DFT results

alpha-quartz GeO2 (P3221) by DFT-PBEsol => formation energy -1.7 eV/atom; vs experiment: formation enthalpy = -551 kJ/mol (hexagonal, 298 K)
Cu (Fm-3m), at 12 GPa by PET-OMAD-S (machine-learned potential) => volume 11 Å³/atom; vs experiment: Cu (Fm-3m) at ambient pressure: volume = 11.49 Å³/atom (180 K, diffraction)
ScGaN2 (P-3m1) by DFT-PBE (remark: doubtful: it includes the strain energy of another functional's geometry) => formation energy -0.9 eV/atom
Cs2GeBrI5 (I4mm, no. 107) by PET-OMAD-S (machine-learned potential) => bulk modulus 11 GPa
Al4SbP3 (P-43m), +2% uniaxial strain along [001] by GFN1-xTB (tight binding) (remark: without LO-TO splitting) => highest zone-center phonon frequency 379 cm-1
Sc2InAl3N6 (Cm), -3% biaxial strain in the (001) plane by DFT-PBEsol => calculated band gap 1.7 eV
Al2GaNP2 (P3m1), at 4.5 GPa by RPBE => calculated band gap 0.0 eV
AlB5N3Sb3 (C2, no. 5) by PBE+D3(BJ) => hole mass (harmonic mean over directions) 0.317 m_e
half-Heusler PtHfGe by rSCAN => mean electron effective mass 0.99 m_e
Hf2BiKO6 (Pmm2, no. 25) by MACE-MPA-0 (machine-learned potential) => volume 15 Å³/atom
SnGaV6 (Pm-3, no. 200), ferromagnetically ordered by DFT-PBE => net magnetic moment 0.3 μB/atom
ordered SnZnSe1.5Te0.5 (P4/mmm, no. 123) by PET-OMAD-S (machine-learned potential) => bulk modulus 60 GPa
GeSSe, sheet, on the lattice of SnSSe by DFT-PBEsol => calculated band gap 0.5 eV
GeSi2O6 (C222) by PBE0@PBE => calculated band gap 7.2 eV
PbSnGe2 (R3m, no. 160), +0.5% [0001] uniaxial strain by MACE-MPA-0 (machine-learned potential) => energy relative to the unstrained cell 0.116 meV/atom, uniaxial stress, positive in tension 0.246 GPa
CsCl-type LiAu (Pm-3m, no. 221) by DFT (r2SCAN) => density of states within about 0.2 eV of the Fermi level 0.222 states/eV per atom, elastic constant C11 59.97 GPa, elastic constant C12 60.83 GPa, elastic constant C44 41.82 GPa